First-principles data

EV93 predicts that Cd2HgZn3Se6 (P3m1) has an electron band mass of 0.11 m0. PBEsol predicts that Ru6Ge2Si (P-6) (cell parameters taken from Pd6Ge2Si) has a mean NN distance of 2.412 angstrom and a mean radius of the first coordination shell around the ruthenium site of 2.685 angstrom. PET-MAD-S 1.6 (machine-learned potential) predicts that GaAlIr4Sr4Si2 (I4mm) has a speed of sound (shear waves, polycrystal) of 2.425 km s⁻¹ and a Debye temperature (elastic) of 277.4 K. LDA predicts that Ga2S2Te (Cc) has an atomic volume of 24.3 Å³ per atom. MACE-MPA-0 (machine-learned potential) predicts that Co2AuSi2 (P4/mbm) has a minimum optical phonon frequency ω_min at the Γ point (imaginary modes negative) of 16.20 cm⁻¹. PBEsol predicts that Cd4MgZnSe5Te (Cm) (-3% biaxial strain in the (001) plane) has a theoretical energy band gap of 0.56 eV. HSE06 gives ordered Ga0.5Al0.5N (R3m) (-0.5% uniaxial deformation along [11-20]) a theoretical lowest direct bandgap of 4.010 eV. HSE06 predicts that Zr6CN5 (R32) (cell parameters taken from Nb6CN5) has a theoretical energy band gap of 0.00 eV. DD-r2SCANH gives ScNa2O6Cl (R-3) a theoretical lowest direct bandgap of 4.265 eV. r2SCAN gives Al2InSc3N6 (Pmmm) an atomic volume of 10.7 Å³ per atom. When Sc2S3 (Fddd) is measured, the band gap is 2.8 eV. HISS gives Sc2S3 (Pnma) a theoretical lowest direct bandgap of 1.416 eV. HSE06 predicts that K2Na2HfTe4 (C222) has a formation energy from the elements of -1.06 eV/atom. When Sn2Ba (P-3m1) is measured, a = 4.655 Å (EuGe2-type hexagonal (hP3), powder X-ray diffraction). r2SCAN predicts that Sn2Ba (P-3m1) has a crystal density of 5.773 g/cm³, a mean NN distance of 3.140 angstrom, a lattice parameter a of 4.706 angstrom, a unit-cell parameter c of 5.620 angstrom and a mean bond length between the Sn site and its 3 nearest neighbours of 2.952 angstrom. r2SCAN+rVV10 gives W3Se4Te2 (P-3m1) a formation energy from the elements of -0.17 eV/atom. HSE06 gives AgGdTe2 (P-421m) an atomic volume of 30.6 Å³ per atom. PET-OMAD-S (machine-learned potential) predicts that SnAu4Sb (C2/m) has a formation energy from the elements of -0.01 eV/atom.